Calculated properties

Calculations on AlGaO3 (Pm) with DFT-LDA (remark: doubtful: it includes the strain energy of another functional's geometry) yield a formation energy referenced to the R3m phases of Al2O3 and Ga2O3 of 8.803 meV per atom.
Calculations on neutral antisite aluminum on the rhodium sublattice (Al_Rh) in Ir-Rh-Al compound IrRhAl2 (P4/mmm) (vs. pure elements, 32 atoms/cell) with r2SCAN meta-GGA yield a defect formation energy of 2.8 eV.
Calculations on neutral antisite antimony on the potassium sublattice (Sb_K) in K2Sb4S7 (C2/c) (vs. pure elements, 26 atoms/cell) with AM05 (remark: doubtful: it includes the strain energy of another functional's geometry) yield a defect formation energy of 2.9 eV.
Calculations on the Ni-Cd-Al compound NiCdAl4 (C2/m) with DFT (PBEsol) yield an average volume per atom of 17 Å^3/atom.
With r2SCAN+rVV10, we obtain for the (010) surface plane of V-Co-Cu compound VCoCu (Imm2) (7.0 Å thick film) a N(E_F) of 1.227 states/eV per atom.
Calculations on a freestanding sheet of r-boron nitride (R3m) (4-layer slab) with rev-vdW-DF2 yield a cleavage energy of 0.4 J m-2.
With optB86b-vdW, we obtain for a (101)-oriented α-diplatinum silicide surface (9.9 Å thick film) a surface energy per unit area of 1.6 J m-2.
Calculations on a neutral Pt vacancy in Mo6PtAl (Pm-3) (32-atom cell) with DFT (PBEsol) yield a density of states N(E) averaged over approximately E_F ± 0.4 eV of 0.746 states/eV per atom.
Calculations on a neutral vacancy on the titanium sublattice (V_Ti) in magnesium titanate (MgTiO3) (C2/m) (vs. pure elements, 30 atoms/cell) with DFT (PBEsol) yield a defect formation energy of 14.8 eV.
Calculations on a neutral vacancy on the silicon sublattice (V_Si) (site 2 of 4) in ordered Sn0.2Si0.8C (P3m1) (vs. pure elements, 40 atoms/cell) with PET-OMat-S (machine-learned potential) yield a defect formation energy of 6.7 eV.
Calculations on β-cobalt with DFT (PBE) yield a net magnetization of 1.6 μ_B/atom. As measured, Co (Fm-3m) has a saturation moment per atom of 1.7 μB (close-packed cubic).
Calculations on AgBr (F-43m) with PET-MAD-S 1.6 (machine-learned potential) yield an average volume per atom of 31 Å^3/atom. As measured, AgBr (Fm-3m) has a volume of 24.04 Å³/atom (diffraction).
With DFT-LDA, we obtain for a neutral O interstitial in wurtzite InN (P63mc) (36-atom cell, In-rich) (remark: doubtful: it includes the strain energy of another functional's geometry) a defect formation energy of 0.0 eV.
With r2SCAN meta-GGA, we obtain for the (001) surface plane of scandium niobate (ScNbO4) (I41/a) (8.0 Å thick film) a theoretical minimum direct band gap of 3.765 eV. Experimentally, bulk ScNbO4 (monoclinic wolframite-type, P2/c) has a band gap of 4.8 eV (powder, UV-vis diffuse reflectance).
Calculations on a (11-20)-oriented CuPt-ordered In0.5Ga0.5P surface (R3m) (6.0 Å thick film) with DFT (PBEsol) yield a surface energy per unit area of 0.8 J m-2.
With HSE06@PBE, we obtain for the (010) surface of Ga5As4Sb (Cm) (6.1 Å film) a theoretical minimum direct band gap of 1.158 eV.
With r2SCAN meta-GGA, we obtain for a freestanding sheet of Ga4Te2SeS (remark: doubtful) an ionization potential of 5.8 eV.
With r2SCAN meta-GGA, we obtain for titanium tungsten germanide (TiW3Ge8) (Pm) (remark: doubtful: it includes the strain energy of another functional's geometry) an E_form of 0.0 eV atom⁻¹.
With DFT (PBEsol), we obtain for O substituting for N (next to 6 Y) in Y2Sc2AlN5 (R3m) (1 in 15) an a of 3.221 Å, a unit-cell parameter c of 39.26 Å, an average bond length at the dopant site (6 nearest neighbors) of 2.381 Å and a volume change per atom of -0.535 %.
With PBE+D3(BJ), we obtain for ordered Bi2S1.5Te1.5 (C2/m) an average volume per atom of 30 Å^3/atom.
With r2SCAN meta-GGA, we obtain for the Cs-Hg compound CsHg2 (Fd-3m) (remark: doubtful) a density of states N(E) averaged over approximately E_F ± 0.4 eV of 0.723 states/eV per atom.
Calculations on a sheet of WSSe (R3m) (3 layers) with vdW-DF-cx yield a theoretical minimum direct band gap of 0.464 eV. Experiment gives WSSe (alloy, P63/mmc) an optical gap of 1.77 eV (1 layer, micro-photoluminescence peak).
With DFT (PBE), we obtain for ordered In1.5Ga0.5O3 (R3) a theoretical bandgap energy of 1.1 eV.
With PW91, we obtain for the (100) surface plane of hafnium oxide (HfO2) (Pca21) (7.9 Å thick film) (remark: doubtful: it includes the strain energy of another functional's geometry) a surface energy per unit area of 1.3 J m-2.
Calculations on a (11-20)-oriented film of ordered Cd0.5Zn0.5S (around 8 Å in thickness, indices relative to the ordered structure's axes, outermost S exchanged for Te) with DFT (PBE) yield an ionization potential of 5.8 eV.
Calculations on hafnium zirconium titanium oxide (HfZrTi2O8) (Imm2) with DFT (PBE) yield an ω_max(Γ) of the simulation cell of 772.9 cm-1.
With MACE-MPA-0+D3(BJ) (machine-learned potential), we obtain for In2Ga2MgCdO8 (Pm) an isotropic aggregate V_S of 2.745 km/s and a Debye characteristic temperature from elastic data of 396.6 K.
Calculations on a (100)-oriented matlockite-type BaFCl surface (P4/nmm) (8.7 Å thick film) with DFT (PBEsol) yield an ionization potential of 6.4 eV.
With PBE0@PBE, we obtain for the (010) surface of MgCd2ZnTe4 (Cm) (6.9 Å film) an electron affinity χ of 3.1 eV.
Calculations on a (001)-oriented face-centered cubic lithium surface (17.2 Å thick film) with DFT-LDA yield a work function Φ of 2.6 eV. Experiment gives Li (bcc, Im-3m) a work function of 2.9 eV (polycrystal, field emission).
Calculations on substitutional nitrogen on the oxygen site (N_O) (site 3 of 5) in titanium dioxide (TiO2) (C2) (substituted fraction x = 1/16) with DFT (PBEsol) yield an a of 8.646 Å, a cell length b of 13.72 Å, a unit-cell parameter c of 5.544 Å, an average bond length at the dopant site (2 nearest neighbors) of 1.888 Å and a volume change per atom of 1.608 %.
Calculations on a (110)-oriented zinc blende mercury telluride surface (11.5 Å thick film) with DFT (PBEsol) yield a surface energy per unit area of 0.2 J m-2.